Calculated properties

Within r2SCAN+rVV10, F$_2$I$_2$Pb$_2$Xe in I4/mmm, No. 139 is found to have a density ρ of 6.47 g cm⁻³, a formation energy ΔE$_{cp}$ relative to the most competing phases of 6 meV/atom and an energy of cohesion of 3.02 eV/atom.

In the lab, CdCl6Rb4 (R-3c) shows a volume of 31.61 Å³/atom (diffraction). Within r2SCAN+rVV10, CdCl$_6$Rb$_4$ in R$\bar{3}$c, No. 167 is found to have a volume per atom of 30.9 Å³/atom.

perovskite EuMnO$_3$ was studied in DFT (PBE), where its density ρ equals 7.45 g cm⁻³, its formation energy ΔE$_{cp}$ relative to the most competing phases equals -25 meV/atom, its energy of cohesion equals 5.44 eV/atom and its DOS at E$_F$ equals 1.42 per eV per atom.

Within r2SCAN meta-GGA, BaF$_3$Rb in R$\bar{3}$, No. 148 is found to have a computed minimum vertical gap between the valence and conduction bands of 6.54 eV.

Within r2SCAN+rVV10, BaP$_2$PbS$_6$ in Pc, No. 7 is found to have a computed band gap of 2.78 eV.

Within DD-r2SCANH, Al$_2$B$_2$O$_{11}$P$_2$ in C2, No. 5 is found to have a computed band gap of 10.99 eV.

Within r2SCAN+U, NaO$_8$V$_4$ in Pm, No. 6 is found to have a density ρ of 4.33 g cm⁻³.

Ge$_2$MgPt in Cmcm, No. 63 (non-spin-polarized) was studied in r2SCAN meta-GGA, where its volume per atom equals 17.5 Å³/atom.

Within r2SCAN+rVV10, MgHfF6 in Fm-3m is found to have a density ρ of 4.22 g cm⁻³, a formation energy ΔE$_{cp}$ relative to the most competing phases of 20 meV/atom and an energy of cohesion of 5.73 eV/atom.

Within r2SCAN meta-GGA, cubic Laves phase Ni$_2$Np is found to have a modulus of rigidity of 51 GPa and a tensile modulus of 135 GPa.

F$_3$KV in P6$_3$/mmc, No. 194 was studied in r2SCAN meta-GGA, where its density ρ equals 3.24 g cm⁻³, its formation energy ΔE$_{cp}$ relative to the most competing phases equals 100 meV/atom and its energy of cohesion equals 4.63 eV/atom.

Within r2SCAN+U+rVV10, Cl$_4$FeTl in R3, No. 146 is found to have a density ρ of 4.45 g cm⁻³ and a formation energy ΔE$_{cp}$ relative to the most competing phases of 44 meV/atom.

AlAsO$_4$ in I4$_1$md, No. 109 was studied in diffusion Monte Carlo on cohesion (with LDA's fixed nodes, against r2SCAN), where its cohesive energy correction ΔE$_{coh}$ from diffusion quantum Monte Carlo equals 0.04 eV/atom.

F$_6$Hg$_3$Ni$_2$Se$_2$ in P$\bar{3}$m1, No. 164 was studied in r2SCAN meta-GGA, where its density ρ equals 6.92 g cm⁻³, its formation energy ΔE$_{cp}$ relative to the most competing phases equals -16 meV/atom and its energy of cohesion equals 3.16 eV/atom.

Within r2SCAN+rVV10, Ca$_2$S$_3$Th in P$\bar{3}$m1, No. 164 is found to have a total magnetic moment per atom of 0.00 μB per atom.

Within r2SCAN meta-GGA, NiScSn in P6$_3$mc, No. 186 is found to have a B$_0$ of 100 GPa.

Within HSE06 hybrid DFT, RbMgAs in P-6m2 is found to have a computed band gap of 1.20 eV.

Within r2SCAN meta-GGA, LaMn2As2 in I4/mmm is found to have a total magnetic moment per atom of 0.00 μB per atom.

SrAl4Te7 in Pmn21 was studied in r2SCAN+rVV10, where its volume per atom equals 34.0 Å³/atom.

Within r2SCAN+rVV10, CsLu$_6$S$_{11}$Sb in Pm, No. 6 is found to have a density ρ of 5.79 g cm⁻³, a formation energy ΔE$_{cp}$ relative to the most competing phases of 33 meV/atom and an energy of cohesion of 5.43 eV/atom.

Within vdW-DF-cx, CuLuTe$_2$ in P3m1, No. 156 is found to have a computed band gap of 0.52 eV.

Al$_3$BEu in Pm$\bar{3}$m, No. 221 was studied in r2SCAN meta-GGA, where its max. atomic moment equals 6.83 μB, its magnetization equals 0.00 T, its abs(P(E$_F$)) equals 0.0 % and its FM stabilisation energy against the most favourable competing order equals -83 meV per magnetic atom.

Within DFT (PBE), Li$_{10}$Mn$_2$O$_7$ in P$\bar{1}$, No. 2 is found to have an E$_{form}$ of -1.72 eV/atom.

BaSrEr2Se3S2 in Cmc21 was studied in DFT (PBE), where its density ρ equals 5.63 g cm⁻³ and its formation energy ΔE$_{cp}$ relative to the most competing phases equals 42 meV/atom.

AlPt$_2$SiU in P4/nmm, No. 129 was studied in r2SCAN meta-GGA, where its density ρ equals 12.63 g cm⁻³, its formation energy ΔE$_{cp}$ relative to the most competing phases equals 20 meV/atom, its energy of cohesion equals 5.99 eV/atom and its DOS at E$_F$ equals 0.86 per eV per atom.

Within r2SCAN meta-GGA, CoMg$_3$Ni$_2$ in Fd$\bar{3}$m, No. 227 is found to have a max. atomic moment of 1.93 μB, a magnetization of 0.00 T, an abs(P(E$_F$)) of 0.0 % and a FM stabilisation energy against the most favourable competing order of -7 meV per magnetic atom.

Within DFT (PBE), BiLaMn$_2$O$_6$ in Imm2, No. 44 is found to have a density ρ of 7.54 g cm⁻³, a formation energy ΔE$_{cp}$ relative to the most competing phases of 71 meV/atom, an energy of cohesion of 5.33 eV/atom and a DOS at E$_F$ of 0.12 per eV per atom.

In experiments on MgTe (P63mc), the band gap is 3.49 eV (β, wurtzite, direct). Within HSE06 hybrid DFT, wurtzite MgTe is found to have a computed band gap of 3.30 eV.

Within r2SCAN meta-GGA, B$_8$BeTa$_3$ in Fmm2, No. 42 is found to have a total magnetic moment per atom of 0.00 μB per atom.

F$_5$LiTh in P2$_1$2$_1$2$_1$, No. 19 was studied in r2SCAN meta-GGA, where its density ρ equals 6.45 g cm⁻³, its formation energy ΔE$_{cp}$ relative to the most competing phases equals 59 meV/atom and its energy of cohesion equals 5.74 eV/atom.

AuK$_2$P in Cmcm, No. 63 was studied in DFT (PBE), where its density ρ equals 4.36 g cm⁻³, its formation energy ΔE$_{cp}$ relative to the most competing phases equals -53 meV/atom and its energy of cohesion equals 2.58 eV/atom.

Within r2SCAN+rVV10, ordered PbSe$_{0.25}$S$_{0.75}$ in R$\bar{3}$m, No. 166 is found to have a volume per atom of 26.9 Å³/atom.